Simulation summary

| compound | space group | system | theory | remark | result | measured |
|---|---|---|---|---|---|---|
| orthorhombic BeZn2 | Amm2, orthorhombic | +1% (100) biaxial strain | DFT-PBEsol | - | density of states within about 0.2 eV of the Fermi level 0.207 states/eV per atom | - |
| cubic MgAu4Sn | F-43m, cubic | fixed MgCu4Sn cell | DFT-PBE | - | density of states within about 0.2 eV of the Fermi level 0.233 states/eV per atom | - |
| L12 ScPd3 | - | - | DFT-PBE | - | density of states within about 0.2 eV of the Fermi level 0.644 states/eV per atom; mean Fermi velocity 3.673 10⁵ m/s | - |
| trigonal TiSnTaS6 | P3m1, trigonal | biaxially strained by +2% in the (0001) plane, cell otherwise fixed | DFT (LDA) | - | density of states within about 0.2 eV of the Fermi level 0.317 states/eV per atom | - |
| TiVO4 | Cmmm | +2% biaxial strain in the (001) plane | DFT (LDA) | doubtful: the average over energy may be far from the value at the Fermi level itself, and can even change the other way | density of states within about 0.2 eV of the Fermi level 0.469 states/eV per atom | - |
| rhombohedral Ag2Cu3 | R-3m, rhombohedral | - | DFT-PBEsol | - | density of states within about 0.2 eV of the Fermi level 0.283 states/eV per atom | - |
| fcc gold | - | - | optB88-vdW | - | density of states within about 0.2 eV of the Fermi level 0.285 states/eV per atom; mean Fermi velocity 13.73 10⁵ m/s; shear modulus (Hill average) 24.28 GPa; Young's modulus (Hill average) 69.02 GPa; elastic constant C11 162.2 GPa; elastic constant C12 139.1 GPa | shear modulus 27 GPa, Young's modulus 80 GPa (fcc, 298 K), C11 186 GPa (fcc), C12 157 GPa (fcc) |
| rock-salt SnSb | Fm-3m | - | DFT (LDA) | - | density of states within about 0.2 eV of the Fermi level 0.412 states/eV per atom; mean Fermi velocity 14.16 10⁵ m/s; shear modulus (Hill average) 30.02 GPa; Young's modulus (Hill average) 77.35 GPa; elastic constant C11 142.5 GPa; elastic constant C12 20.05 GPa | - |
| hexagonal MnSTe | P-6m2, hexagonal | - | LDA (VWN) | - | density of states within about 0.2 eV of the Fermi level 0.653 states/eV per atom; spin polarisation near the Fermi level 71.43 %; largest spin moment on one atom 1.614 μB | - |
| YVS6 | - | nanosheet, +1.2% in-plane biaxial strain | DFT-PBEsol | doubtful: the average over energy may be far from the value at the Fermi level itself, and can even change the other way | density of states within about 0.2 eV of the Fermi level 0.306 states/eV per atom | - |
| monoclinic aluminum antimonide | Cm, monoclinic | input geometry with Cm symmetry | DFT (LDA) | - | density of states within about 0.2 eV of the Fermi level 0.460 states/eV per atom | - |
| rhombohedral Zr2FeCu3 | R-3m, rhombohedral | - | optB88-vdW | doubtful | density of states within about 0.2 eV of the Fermi level 0.928 states/eV per atom | - |
| tetragonal Mg2Cu5 | I4/mmm, tetragonal | - | r2SCAN+D4 | - | density of states within about 0.2 eV of the Fermi level 0.309 states/eV per atom | - |
| rhombohedral NbBGe2 | R3m, rhombohedral | at a pressure of 20 GPa | DFT-PBEsol | - | density of states within about 0.2 eV of the Fermi level 0.315 states/eV per atom; mean Fermi velocity 6.687 10⁵ m/s | - |
| tetragonal NiCuAl | I4mm, tetragonal | +2% (100) biaxial strain | DFT-PBEsol | - | density of states within about 0.2 eV of the Fermi level 0.454 states/eV per atom; mean Fermi velocity 6.235 10⁵ m/s; energy relative to the unstrained cell 1.026 meV/atom | - |
| tetragonal Ni6GeSi | P4/mmm, tetragonal | -3% (001) biaxial strain | DFT-PBEsol | doubtful | density of states within about 0.2 eV of the Fermi level 0.418 states/eV per atom | - |
| monoclinic CoPd3Ge2Si2 | Pm, monoclinic | at a pressure of 3 GPa | rSCAN | - | density of states within about 0.2 eV of the Fermi level 0.275 states/eV per atom | - |
| orthorhombic HfPdSi4 | F222, orthorhombic | at a pressure of 20 GPa | DFT-PBE | - | density of states within about 0.2 eV of the Fermi level 0.436 states/eV per atom | - |
| Sr2ZrNbO6 | I4/m | - | DFT-PBEsol | - | density of states within about 0.2 eV of the Fermi level 0.241 states/eV per atom | - |
| orthorhombic RhCu3 | Cmme, orthorhombic | fixed CoCu3 cell | vdW-DF | - | density of states within about 0.2 eV of the Fermi level 0.744 states/eV per atom | - |
| L12 TiPd3 | - | - | optB88-vdW | doubtful | density of states within about 0.2 eV of the Fermi level 0.358 states/eV per atom | - |
| Zn3P2 | Pn-3m | - | DFT-PBE | doubtful | density of states within about 0.2 eV of the Fermi level 0.129 states/eV per atom | - |
| AgLiTcCl6 | R3 | - | rVV10 | - | density of states within about 0.2 eV of the Fermi level 1.203 states/eV per atom | - |
| monoclinic Hf2TiCrN4 | P2/m, monoclinic | - | DFT-PBEsol | - | density of states within about 0.2 eV of the Fermi level 0.408 states/eV per atom; spin polarisation near the Fermi level -15.29 %; largest spin moment on one atom 1.453 μB | - |